First-principles data

vdW-DF-cx gives the (0001) surface of ilmenite CdSnO3 (R-3) (5.0 Å film) an ionisation energy of 6.05 eV. PBE gives the BaLu2Zr (11-20) surface (P-6m2) (5.2 Å film) a density of states within about 0.2 eV of the Fermi energy of 1.237 states/eV per atom. r2SCAN gives V_Pt^0 (next to 1 S and 5 Se) in SnPt3SSe7 (Pm) (24-atom cell) a density of states within about 0.4 eV of the Fermi energy of 0.328 states/eV per atom. PBEsol gives ordered Ge0.25Si0.75 (P1) a lattice parameter along the a axis of 3.890 angstrom, a lattice parameter b of 6.732 angstrom and a unit-cell edge length c of 10.28 angstrom. PBE predicts that the (11-20) surface of CoNiSi4 (R-3m) (7.6 Å film) has an average nearest-neighbor distance of 2.321 angstrom, an extent of the slab's atomic coordinates along the surface normal of 5.845 angstrom and a shortest interatomic distance of 2.294 angstrom. r2SCAN predicts that Ga_Fe in a sheet of H2FeO2 (1 in 7) (remark: doubtful: the moment doesn't fit the electron count, so bands are partly filled on this k-mesh) has a cell spin magnetic moment of 23.22 Bohr magnetons and a largest atomic spin magnetic moment of 3.584 Bohr magnetons. PBE predicts that TaRu3 (Pm-3m) has a density of states within about 0.2 eV of the Fermi energy of 1.088 states/eV per atom and a mean carrier speed at the Fermi energy of 4.923 10⁵ m/s. In the lab, ZrO2 (P42/nmc) shows a band gap of 5.8 eV (tetragonal). PBE gives tetragonal ZrO2 a computed energy gap of 4.08 eV. PBEsol0 predicts that Bi4O4TeSe (Cmmm) has a computed energy gap of 1.29 eV. PBEsol gives the (0001) surface of alpha-Ga2O3 (R-3c) (6.7 Å film) an ionisation energy of 7.21 eV. PET-OMat-S (machine-learned potential) gives Ti3Pt3Ge2Si (P3m1) a lowest optical phonon frequency at Γ (imaginary shown as negative) of 64.34 cm-1. PET-MAD-S 1.6 (machine-learned potential) predicts that Sb substituting for Ge (site 6 of 11) in Ge11Si3 (P1) (1 in 22) has an energy of substitution of 0.73 eV. LDA predicts that the BeGeAs2 (11-20) surface (R3m) (7.6 Å film) has a computed energy gap of 0.22 eV. vdW-DF-cx predicts that Ga_Cd (site 2 of 4) in Mg2Cd4Se3Te3 (P3m1) (1 in 12) (remark: doubtful: the moment doesn't fit the electron count, so bands are partly filled on this k-mesh) has a cell spin magnetic moment of 0.690 Bohr magnetons and a largest atomic spin magnetic moment of 0.172 Bohr magnetons. PBEsol predicts that BaHgPb (C2/m) (remark: doubtful) has a density of states within about 0.2 eV of the Fermi energy of 0.237 states/eV per atom. PBEsol gives V_W^0 in WGeSi (I4mm) (27-atom cell, from the pure elements) a formation energy E_f of 2.40 eV. PET-OMat-S (machine-learned potential) predicts that AlCo3 (Pm-3m) has an E_f of -0.18 eV/atom. HSE06@PBE gives V_S^0 in ordered Mg0.5Cd0.5S0.25Te0.75 (Pmm2) (32-atom cell) a computed largest eigenvalue gap in the neighborhood of the Fermi level of 2.039 eV and a computed gap between the highest occupied and lowest unoccupied levels of 2.039 eV. r2SCAN predicts that the GaSb (100) surface (I-4m2) (10.9 Å film) has a surface energy γ of 0.32 J/m^2. PBEsol gives V_Y^0 (site 2 of 3) in La2Y3LuO9 (Cm) (30-atom cell, from the pure elements) (remark: doubtful: it includes the strain energy of another functional's geometry) a formation energy E_f of 12.84 eV. PBE gives GeSi2N4 (P21/m) a shortest interatomic distance of 1.740 angstrom. Experiment gives GeSe (Pnma) an electron affinity of 4.27 eV (ionisation energy less the band gap). PBE gives a free-standing 2D crystal of α-GeSe (Pnma) (1 layer) an electron affinity of 3.35 eV. In experiments on bulk ZnP2 (beta, monoclinic, P21/c), the band gap is 1.6 eV (exciton optical spectroscopy). HSE06@PBE predicts that the (001) surface of beta-ZnP2 (P21/c) (7.4 Å film) (remark: doubtful: the step to a band edge, which was taken from another method's bands, may not hold here) has a computed energy gap of 0.51 eV. Measurements on Li (Fm-3m) find a volume of 21.35 Å³/atom (diffraction). LDA predicts that face-centered cubic Li has a mean atomic volume of 19.2 Å³ per atom.